Compound, Symmetry, Case, Method, Remark, Result, lab value
hexagonal molybdenum mononitride, P6₃/mmc, under biaxial strain of +1.2% in the (11-20) plane, SevenNet-0 (machine-learned potential), without LO-TO splitting, highest Γ-point phonon frequency 497 1/cm, -
beta-cristobalite SiO2, I-42d, +1.5% biaxial strain in the (110) plane, HSE, -, atomic volume 15.8 A^3/atom, unstrained SiO2 (P3221): volume = 12.56 Å³/atom (diffraction)
tetragonal Sc₂Zn, I4/mmm, -, TPSS, -, atomic volume 20.5 A^3/atom, -
orthorhombic Ca₃PI₃, Pmm2, -, LDA, -, atomic volume 36.9 A^3/atom, Ca3PI3 (I4132): volume = 33.35 Å³/atom (diffraction)
cubic Cs₂PdH₆, Fm-3m, external pressure of 3 GPa, DD-PBE0, -, calculated band-gap energy 5.54 eV, -
tetragonal NiAl₅, I4/mcm, -, PBEsol+DMFT, -, largest long-lived d-shell local moment in the paramagnetic state 0.019 μ_B; maximum equal-time d-shell moment 0.969 μ_B; effective mass enhancement 1.030, -
trigonal Zr₂S, P-3m1, -, GGA-PBEsol, -, density of states within about 0.2 eV of the Fermi energy 0.461 states/eV per atom; ⟨vF⟩ 3.200 10⁵ m/s; ħω_p (directional average) 2.865 eV; unscreened plasma energy in the basal plane 2.659 eV; intraband plasma frequency ωp (E ∥ c) 3.236 eV; ⟨ρλ⟩ (orientational average) 25.50 10⁻¹⁶ Ω m², -
trigonal AcHgO₆I, P312, -, MACE-MPA-0 (machine-learned potential), -, atomic volume 16.1 A^3/atom, -
orthorhombic YAgSSe, Cmm2, -, GGA-PBEsol, doubtful, static dielectric constant ε0 18.4, -
orthorhombic Ta₃W₄Ru, Pmm2, -, GGA-PBEsol, -, incompressibility 272 GPa, -
rhombohedral CdAlSbTe, R3m, -, GGA-PBEsol, -, incompressibility 47 GPa, -
monoclinic Ti₄CuAgAl₆, C2/m, -, SOGGA, -, atomic volume 15.3 A^3/atom, -
triclinic CaMgTl₂BrCl₅, P1, external pressure of 4 GPa, r²SCAN, without LO-TO splitting, highest Γ-point phonon frequency 344 1/cm, -
Nb2Mo3Si, Cmmm, -, PET-OMat-S (machine-learned potential), -, atomic volume 16.1 A^3/atom, -
SrTi2N3, Immm, -, HSE03, -, atomic volume 12.4 A^3/atom, -
monoclinic Ni₅Ge, P2/m, -, PBEsol+DMFT, -, largest long-lived d-shell local moment in the paramagnetic state 0.181 μ_B; maximum equal-time d-shell moment 1.022 μ_B; effective mass enhancement 1.760, -
triclinic SnPbW₂S₈, P1, -, r²SCAN+rVV10, -, atomic volume 21.7 A^3/atom, -
Ba2ZnWO6, Fm-3m, +1.2% biaxial strain in the (110) plane, r²SCAN, -, lowest optical-branch frequency at the BZ center (negative for an imaginary mode) 113.3 1/cm, -
tetragonal CrPt₅, P4/mmm, -, r²SCAN+rVV10, -, density of states within about 0.4 eV of the Fermi energy 1.124 states/eV per atom; DOS spin polarization near EF 29.63 %; maximum local spin moment 2.943 μ_B, -
YAu2Al3, P6/mmm, -, GGA-PBEsol, -, lowest optical-branch frequency at the BZ center (negative for an imaginary mode) 88.28 1/cm; basal-plane ρe-ph at 300 K 17.61 μΩ-cm; phonon resistivity ρph parallel to c at T = 300 K 14.69 μΩ-cm; electron-phonon coupling strength λ 0.424; conduction-electron mean free path at 300 K 10.87 nm, -
orthorhombic potassium calcium bromide, Cmcm, -, optB88-vdW, -, calculated band-gap energy 4.36 eV, -
hexagonal AuAl₆Si₂, P-62m, -, HISS, -, calculated band-gap energy 0.00 eV, -
trigonal Ta₂Ru₃C₂N₃, P3m1, -, optB88-vdW, -, density of states within about 0.2 eV of the Fermi energy 0.525 states/eV per atom, -
trigonal tin(IV) oxide, P3₂21, -, HSE, -, calculated lowest direct bandgap 3.351 eV, SnO2 (P42/mnm): band gap = 3.5 eV (approximate)